We ran PBEsol on PbSnS2 (Imma, No. 74) and found that its V/N is 25 Å³/atom.
When InGa3Te4 (P3m1, No. 156) (-0.8% biaxial strain in the (0001) plane) is calculated with PET-OMAD-S+D3(BJ) (machine-learned potential), the V/N is 29 Å³/atom.
We ran PBE+D3(BJ) on In3NAs2 (I-4m2) and found that its V/N is 24 Å³/atom.
When SrSnPb2 (P4/mmm, No. 123) (at 0.5 GPa) is calculated with PET-OMAD-S (machine-learned potential), the V/N is 29 Å³/atom.
When PtReTe4 (P2/m, No. 10) is calculated with optB88-vdW, the V/N is 27 Å³/atom.
We ran rev-vdW-DF2 on Au2AgIn (Pmm2, No. 25) and found that its V/N is 19 Å³/atom.
We ran PET-OMat-S (machine-learned potential) on Ni7Al2Si2 (P-6m2) and found that its V/N is 12 Å³/atom.
When SrPbHfTiO6 (I-4) is calculated with PBEsol, the V/N is 13 Å³/atom.
We ran rev-vdW-DF2 on hexagonal GST-147 (P-3m1, No. 164) and found that its V/N is 33 Å³/atom.
We ran PBEsol on BaSrPb2O6 (Fm-3m) and found that its V/N is 16 Å³/atom.
When Ga2TeSe (R3m, No. 160) (+1% biaxial strain in the (0001) plane) is calculated with LDA, the V/N is 26 Å³/atom.
When 1T-niobium ditelluride (P-3m1, No. 164) is calculated with LDA, the V/N is 25 Å³/atom. Experimentally, NbTe2 (C2/m) has a volume of 26.20 Å³/atom (diffraction).